{"compound": "Nb3Au", "space_group": "Pm-3n", "method": "DFT (PBE)", "shear modulus G [GPa]": 62.4, "modulus of elasticity in tension [GPa]": 168}
{"compound": "FeThBr6", "space_group": "P1", "system": "double counting: following, kelvin: 600", "method": "PBEsol+DMFT at 600 K", "minimum of the magnetic-ion character at the VBM and at the CBM (DMFT, 0 if gapless or if the gap is set by a wide band) [%]": 4}
{"compound": "SnCuZr", "space_group": "P63mc", "method": "DFT (r2SCAN)", "net magnetic moment μ [μB/atom]": 0.00}
{"compound": "GaLaCa2", "space_group": "I4/mmm", "method": "DFT (r2SCAN)", "net magnetic moment μ [μB/atom]": 0.00}
{"compound": "AuThSi", "space_group": "P-6m2", "method": "DFT (PBEsol)", "ω_log [meV]": 7.8, "London magnetic penetration depth of the defect-free crystal [nm]": 83, "clean-limit coherence length [nm]": 22, "spread of SC gap Δ(k) over the FS [%]": 22, "λ × mean-squared phonon energy [meV²]": 187}
{"compound": "corderoite (Hg3S2Cl2)", "system": "temperature: 300", "method": "PET-MAD, anharmonic (SCPH), static frequency at 300 K, on a structure that the potential relaxed and DFT didn't", "static SCPH frequency of the lowest zone-center optical mode at 300 K using an MLIP [cm-1]": 26}
{"compound": "FeKF4", "space_group": "R3m", "method": "DFT (r2SCAN)", "volumetric mass density [g/cc]": 3.35, "E_hull (compound itself excluded from the hull) [meV atom⁻¹]": 35, "cohesive energy [eV atom⁻¹]": 4.30}
{"compound": "cubic Ba2BiTaO6", "space_group": "Fm-3m", "method": "DD-r2SCANH with spin-orbit coupling", "theoretical electronic band gap [eV]": 3.57, "lab value": "Ba2BiTaO6 (R-3): band gap 3.2 eV (film, 40 nm, optical absorption)"}
{"compound": "SnMnO4", "space_group": "P2/c", "method": "DFT (r2SCAN)", "net magnetic moment μ [μB/atom]": 0.00}
{"compound": "InScTe3", "space_group": "Fddd", "method": "hybrid DFT (HSE06)", "theoretical electronic band gap [eV]": 0.76}
{"compound": "Li3Ru", "space_group": "Cmcm", "method": "DFT (r2SCAN)", "remark": "the magnetic order is undecided", "net magnetic moment μ [μB/atom]": 0.34}
{"compound": "Na4P2Se6", "space_group": "Cmce", "method": "G0W0 with the Wannier-Mott model (from r2SCAN)", "lowest direct excitonic transition energy from G₀W₀ and the Bethe–Salpeter equation [eV]": 3.67}